compound & symmetry & system & experiment & theory & remark & result \\
\hline
NdRh2Si2(100) surface & I4/mmm & 4.1-Å-thick slab & - & optB88-vdW & - & theoretical band gap 0.0 eV \\
SiC & P6$_{3}$/mmc & - & SiC (24-layer polytype, R3m): volume 10.37 Å³/atom (diffraction) & LDA & - & V/N 8 Å3/atom \\
HfPtSi$_{2}$ & Pmn2$_{1}$ & - & - & MACE-MPA-0 (machine-learned potential) & - & Hill-averaged shear modulus G$_{H}$ 36.03 GPa; Young's modulus (Voigt–Reuss–Hill average) 100.3 GPa \\
AlIn3N4 & P-43m & Ge substituting for Al, 1 in 4 & - & LDA & doubtful: it includes the strain energy of another functional's geometry & substitutional energy 2.5 eV \\
(11$\bar{2}$0)-oriented InAl$_{2}$P$_{3}$ surface & P3m1 & 7.9 Å film & - & PBE+D3 & - & conduction band minimum below the vacuum level 4.3 eV \\
Ru2N & R-3m & (11-20) surface, 6.9 Å film & - & PBE & - & nearest-neighbor distance averaged over all atoms 1.885 Å; vertical distance between the film's topmost and bottommost nuclei 7.615 Å; shortest interatomic contact 1.820 Å \\
AlGaN2 & R-3m & neutral Al-on-Ga antisite, 28-atom cell & - & PBE & - & mean radial displacement of the defect's first coordination shell (positive outward) -0.040 Å; greatest distance moved by any host atom 0.041 Å \\
ScGaO$_{3}$ & R3c & - & - & PBEsol & - & V/N 11 Å3/atom \\
(100)-oriented Au$_{2}$SnTe$_{3}$ surface & Imm2 & 9.1 Å film & - & PBEsol & - & nearest-neighbor distance averaged over all atoms 2.671 Å; vertical distance between the film's topmost and bottommost nuclei 7.076 Å; shortest interatomic contact 2.611 Å \\
(100)-oriented B$_{3}$NP$_{2}$ surface & Imm2 & 9.0 Å film & - & LAK & doubtful: it includes the strain energy of another functional's geometry & surface formation energy 1.1 J/m^2 \\
(110)-oriented half-Heusler NiZnSb surface & - & 4.1 Å film & - & PBEsol & - & surface formation energy 1.1 J/m^2 \\
(100)-oriented NbSiAs surface & P4/nmm & 5.2 Å film & - & LDA & - & D(E) averaged from about 0.2 eV below to about 0.2 eV above E$_{F}$ 0.835 states/eV per atom \\
(100)-oriented orthorhombic MgSiN$_{2}$ surface & Pna2$_{1}$ & 13.3 Å film & - & PBE & - & nearest-neighbor distance averaged over all atoms 1.804 Å; vertical distance between the film's topmost and bottommost nuclei 11.73 Å; shortest interatomic contact 1.656 Å \\
KFe$_{2}$As$_{2}$ & I4/mmm & neutral As$_\text{Fe}$, 25-atom cell, from the pure elements & - & LDA & - & E$_{form}$ 1.4 eV \\
SnSSe & C2/m & sheet, 2 layers & - & PET-OMat-S+D3(BJ) (machine-learned potential) & - & cleavage energy 0.3 J/m^2 \\
CdCl2-type NiCl$_{2}$ & - & Se$_\text{Cl}$, under -2% of biaxial strain in the (0001) plane, 7.14% Se & - & rev-vdW-DF2 & - & cell parameter a 3.380 Å; lattice parameter c 17.15 Å; mean dopant–neighbour distance over the 3 closest atoms 2.378 Å; relative change in volume per atom -0.289 % \\
SnGeSi$_{2}$O$_{8}$ & P1 & - & - & PBE & - & average electron effective mass 0.69 m_0 \\
TiSi3C4 & P-43m & - & - & PBEsol & - & incompressibility 204 GPa \\
IrPdSi2 & Pmn21 & (100) surface, 5.3 Å film & - & PBE & doubtful: it includes the strain energy of another functional's geometry & surface formation energy 1.8 J/m^2 \\
KNaLi2Te2 & Pmma & (110) surface, 9.3 Å film & - & HSE06 & - & theoretical band gap 2.8 eV \\
TiSiC$_{2}$ & P6$_{3}$mc & - & - & PBE & doubtful & orientationally averaged electronic relative permittivity ε$_{r}$,∞ 14.74; polarization-averaged long-wavelength refractive index 3.839 \\
BaPbSSe & R3m & - & - & PBE & - & theoretical band gap 1.7 eV \\
(100)-oriented LaSi$_{2}$NbO$_{8}$ surface & I$\bar{4}$m2 & 6.9 Å film & - & HSE06@PBE & - & theoretical minimum direct energy gap 4.535 eV \\
BN & P$\bar{6}$m2 & 2D sheet, 1 layer & - & HSE06 & - & ionization potential (IP) 6.6 eV \\
MoSeTe & Pmn21 & sheet, 2 layers & - & r2SCAN+rVV10 & doubtful & workfunction 4.4 eV \\
Sn$_{2}$CGe & P3m1 & - & - & PBEsol & - & D(E) averaged from about 0.2 eV below to about 0.2 eV above E$_{F}$ 0.235 states/eV per atom; avg. Fermi velocity v$_{F}$ 3.916 10⁵ m/s \\
ThOSe & P4/nmm & S$_\text{Se}$, 1 in 8 & - & MACE-MPA-0 (machine-learned potential) & - & substitutional energy -0.3 eV \\
CuSn$_{4}$ & Ccce & - & - & WC & - & V/N 24 Å3/atom \\
ordered Ta$_{0.5}$Nb$_{0.5}$C & Pmma & Pb$_\text{Nb}$, 1 in 8 & - & r2SCAN+SOC & - & D(E) averaged from about 0.4 eV below to about 0.4 eV above E$_{F}$ 0.366 states/eV per atom \\
olivine-type LiFeAsO$_{4}$ & - & - & - & PBE & not the ground state & formation enthalpy -1.4 eV per atom \\
(100)-oriented PdNiGe$_{2}$ surface & Pmn2$_{1}$ & 3.5 Å film & - & PBEsol & - & D(E) averaged from about 0.2 eV below to about 0.2 eV above E$_{F}$ 0.578 states/eV per atom \\
SiO$_{2}$ & P1 & N$_\text{O}$ (site 5 of 8), 6.25% N & - & PBEsol+D3(BJ) & - & net spin magnetization integrated over the cell 1 Bohr magnetons; maximum site-projected spin moment 0.276 Bohr magnetons \\